crystal & method & unit-cell parameter a [Å] & lattice parameter b [Å] & c-axis length [Å] & mass per unit volume [g/cm3] & ⟨d$_{NN}$⟩ [Å] & shortest interatomic distance [Å] & lab value \\
\hline
alpha-CsSO$_2$F & DFT (PBEsol) & 8.896 & 6.319 & 7.839 & 3.256 & 1.862 & 1.482 & a = 7.91, b = 6.661, c = 7.989 Å (powder, on the paper's own axes) \\